DFT results

intermetallic FeCoPd (Imm2) was studied in PET-OMat-S (machine-learned potential), where its E_form equals 0.04 eV per atom.

beta-nickel hydride was studied in GGA-PBEsol, where its B0 equals 226 GPa. Experimentally, NiH (Fm-3m) has a bulk modulus of 191 GPa (gamma2, fcc metal lattice with octahedral H (rocksalt), powder, 300 K, x-ray diffraction equation of state).